First-principles data

When clinopyroxene MgGeO3 in C2/c is calculated with HSE06, the calculated smallest direct gap is 4.73 eV and the calculated band gap including spin-orbit coupling is 4.59 eV. Experimentally, MgGeO3 (Pbca) has an optical gap of 5.68 eV (polycrystal, 295 K, diffuse reflectance).
We ran HSE06 on NaAl(PO4)F in C2/c and found that its calculated smallest direct gap is 7.75 eV.